DFT results

When AlBSO6 in P1 is calculated with HSE06, the ΔEf is -2.12 eV/atom. We ran r²SCAN+rVV10 on CsSbO2 in C2/c and found that its net spin moment is 0.00 μ_B/atom. We ran r²SCAN+rVV10 on RaBa2Sb2 in P-3m1 and found that its ΔEf is -1.24 eV/atom. Measurements on Sb2Te2Se (R-3m) find a band gap of 0.34 eV (296 K, optical transmission). We ran HSE06 on tetradymite-type Sb2Te2Se and found that its calculated band gap Eg is 0.35 eV. We ran HSE06 on CsFeOSe in Ima2 and found that its maximum local magnetic moment is 3.55 μ_B, its net magnetization is 0.00 T and its energetic preference for ferromagnetism over the lowest-lying alternative ordering is -363 meV per magnetic atom. As measured, FeCr2Se4 (C2/m) has a density of 5.71 g/cm³ (monoclinic, NiAs-related, X-ray). When FeCr2Se4 in C2/m is calculated with r2SCAN, the density is 5.76 g/cm³ and the energy relative to competing phases is 27 meV atom⁻¹. We ran r²SCAN+rVV10 on zinc-blende silver monobromide and found that its net spin moment is 0.00 μ_B/atom. Experimentally, Na2CaSiO4 (P213) has a volume of 13.08 Å³/atom (diffraction). When Na2CaSiO4 in Pc is calculated with r2SCAN, the average volume per atom is 14.2 Å³ per atom. We ran r2SCAN on TiZn2 in P6/mmm and found that its maximum local magnetic moment is 0.58 μ_B, its net magnetization is 0.00 T, its magnitude of the spin polarization at the Fermi level is 0.0 % and its energetic preference for ferromagnetism over the lowest-lying alternative ordering is -12 meV per magnetic atom. We ran r2SCAN on CaCdSiS4 in I-4 and found that its ΔEf is -1.21 eV/atom. We ran r2SCAN on MnIrZn in I4mm and found that its maximum local magnetic moment is 3.71 μ_B, its net magnetization is 0.00 T, its magnitude of the spin polarization at the Fermi level is 0.0 % and its energetic preference for ferromagnetism over the lowest-lying alternative ordering is -78.8 meV per magnetic atom. We ran r2SCAN on AlBN2 in Pna21 and found that its density is 3.43 g/cm³, its energy relative to competing phases is 237 meV atom⁻¹ and its E_coh is 6.11 eV/atom. We ran r2SCAN on NaCdSbS4 in I-4 and found that its ΔEf is -0.61 eV/atom. When lithium rubidium molybdate in Cm is calculated with r2SCAN, the density is 3.21 g/cm³ and the E_coh is 5.07 eV/atom. When CsLaNb2O7 in P4/mmm is calculated with r2SCAN, the calculated smallest direct gap is 2.34 eV. When Rb2NiP2 in Cmcm is calculated with r2SCAN, the average volume per atom is 26.9 Å³ per atom. We ran PBE on VMnSi4 in P4/mmm and found that its net spin moment is 0.00 μ_B/atom. When HgNiF5 in C2/c is calculated with r²SCAN+U, the maximum local magnetic moment is 0.96 μ_B, the net magnetization is 0.00 T and the energetic preference for ferromagnetism over the lowest-lying alternative ordering is -38 meV per magnetic atom. When Ra2BaI6 in I4/mmm is calculated with DD-RSH-CAM with spin-orbit coupling, the calculated excess of the smallest direct bandgap over the fundamental bandgap at the DD-RSH-CAM level is 0.00 eV. We ran r²SCAN+U on Mn3VF8 in Cmmm and found that its calculated band gap Eg is 1.86 eV. We ran PBEsol+DMFT at 600 K on Ba3BiMnF5 in P4/nmm (double counting: following, kelvin: 600) and found that its magnetic-ion PDOS normalized to the total DOS at the poorer DMFT gap edge (0 when the gap is absent or determined by a wide band) is 12 %. When MnVO(PO4) in C2/c is calculated with r²SCAN+rVV10 (remark: the magnetic order is undecided), the maximum local magnetic moment is 4.01 μ_B, the net magnetization is 0.00 T and the energetic preference for ferromagnetism over the lowest-lying alternative ordering is -1 meV per magnetic atom. We ran r2SCAN on KTcAgH9 in Amm2 and found that its Bader charge on H is -0.25 e. We ran r²SCAN+U on BaCoO2 in P3121 and found that its ΔEf is -2.09 eV/atom. We ran r2SCAN on calcium silicon nitride in Pna21 and found that its shear modulus of elasticity is 71 GPa and its E is 183 GPa. We ran r2SCAN on Cs2InH3 in P63mc and found that its net spin moment is 0.00 μ_B/atom. In experiments on Cs2PbMo2O8 (C2/m), the volume is 19.26 Å³/atom (296 K, diffraction). When Cs2PbMo2O8 in P-3m1 is calculated with r2SCAN, the average volume per atom is 20.6 Å³ per atom. We ran r²SCAN+rVV10 on KAg2BS3 in P-1 and found that its ΔEf is -0.55 eV/atom. We ran r2SCAN on CoNiPt4 in C2/m and found that its maximum local magnetic moment is 2.22 μ_B, its net magnetization is 0.63 T, its magnitude of the spin polarization at the Fermi level is 48 % and its energetic preference for ferromagnetism over the lowest-lying alternative ordering is 54 meV per magnetic atom. In experiments on MgS (Fm-3m), the volume is 17.61 Å³/atom (diffraction). We ran r²SCAN+rVV10 on zinc-blende magnesium monosulfide and found that its average volume per atom is 22.4 Å³ per atom. We ran r2SCAN on KCuMnTe2 in P4/nmm and found that its net spin moment is 0.00 μ_B/atom. When Y2BiAs in R-3m is calculated with r2SCAN, the density is 6.86 g/cm³, the energy relative to competing phases is 31 meV atom⁻¹, the E_coh is 4.79 eV/atom and the total DOS at the Fermi energy is 0.13 per eV per atom.